When Ag4PdPt (space group No. 47) is calculated with AM05, the volume is 15.8 A^3/atom.

We ran LDA on CdGaSSb (space group No. 160) (-2.4% (11-20) biaxial strain) and found that its volume is 25.0 A^3/atom.

We ran HSE on Al2GaIn3N6 (space group No. 12) and found that its volume is 10.5 A^3/atom.

When BaCaCuIn (space group No. 160) is calculated with SOGGA11 (remark: doubtful: it relaxed to a cell whose proportions differ from the given one's by over 8%), the volume is 42.0 A^3/atom.

We ran LDA on BrClPb2Te (space group No. 12) and found that its volume is 31.0 A^3/atom.

When Sb4Se3 (space group No. 166) (-1% strain applied along the [1-100] axis) is calculated with optPBE-vdW, the volume is 29.7 A^3/atom.

We ran N12 on CN2NbTa2 (space group No. 44) and found that its volume is 11.3 A^3/atom.

When CeIN (space group No. 129) is calculated with MACE-MPA-0+D3(BJ) (machine-learned potential), the volume is 24.1 A^3/atom.

We ran LDA on ordered Hg0.6Zn0.4Te (space group No. 119) (-1.2% strain applied along the [001] axis) and found that its volume is 31.1 A^3/atom.

We ran r²SCAN on BBi5Ga3In (space group No. 160) and found that its volume is 31.1 A^3/atom.

We ran GGA-PBEsol on CuV2Zn (space group No. 99) and found that its volume is 12.9 A^3/atom.

We ran PET-OMAD-S (machine-learned potential) on In6NP2As3 (space group P3m1) (+1% biaxial strain in the (0001) plane) and found that its volume is 25.4 A^3/atom.

In experiments on VF5 (Pnma) at ambient pressure, the volume is 14.16 Å³/atom (diffraction). We ran MACE-MPA-0+D3(BJ) (machine-learned potential) on VF5 (space group Cc) (at 1.5 GPa) and found that its volume is 15.8 A^3/atom.

As measured, unstrained CdTe (F-43m) has a volume of 34.01 Å³/atom (diffraction). When wurtzite cadmium telluride (space group No. 186) (-0.5% strain applied along the [0001] axis) is calculated with HSE, the volume is 35.3 A^3/atom.

When LiSbTe2 (space group No. 99) is calculated with B3LYP, the volume is 31.9 A^3/atom.

When Al2SrTe4 (space group No. 125) (-3% (110) biaxial strain) is calculated with PET-OMAD-S (machine-learned potential), the volume is 30.6 A^3/atom.

When Ga2NSb (space group Pmc21) is calculated with GGA-PBEsol, the volume is 18.5 A^3/atom.

When CGaV2 MAX phase (+2.4% strain applied along the [11-20] axis) is calculated with PET-OMat-S (machine-learned potential), the volume is 12.2 A^3/atom.

We ran r²SCAN on InSi2Zr (space group No. 123) and found that its volume is 18.3 A^3/atom.

We ran MS1 on AgCuGa2Se4 (space group No. 82) and found that its volume is 23.5 A^3/atom.

When Sn4Se7S (space group R3m) is calculated with r²SCAN+rVV10, the volume is 26.4 A^3/atom.

When Ti2AlN (space group P63/mmc) is calculated with HISS, the volume is 12.8 A^3/atom.

When Cu2HgIn2S5 (space group Cm) is calculated with PET-OMAD-S (machine-learned potential), the volume is 21.6 A^3/atom.

When AlMoNi2 (space group No. 123) is calculated with MACE-MPA-0 (machine-learned potential), the volume is 12.5 A^3/atom.

When AuIr4Lu (space group No. 216) is calculated with r²SCAN, the volume is 16.8 A^3/atom.

In experiments on AgGaSe2 (I-42d), the volume is 24.42 Å³/atom (diffraction). We ran r²SCAN on AgGaSe2 (AGSe) (space group No. 115) and found that its volume is 24.8 A^3/atom.

When Y2ZnIn (space group Fm-3m) is calculated with CHGNet 0.3.0 (machine-learned potential), the volume is 25.1 A^3/atom.

When SiTiZn2 (space group No. 123) (+2% (001) biaxial strain) is calculated with rSCAN, the volume is 14.4 A^3/atom.

When AgCdCuSnTe4 (space group No. 82) is calculated with LDA, the volume is 30.6 A^3/atom.

When Mg3Pd6Ti2Zr (space group No. 71) is calculated with HISS, the volume is 16.1 A^3/atom.

We ran PET-OMAD-S (machine-learned potential) on AlInN4Sc2 (space group No. 10) and found that its volume is 10.8 A^3/atom.

We ran r²SCAN on GeHfO8Pb2 (space group No. 35) and found that its volume is 12.4 A^3/atom.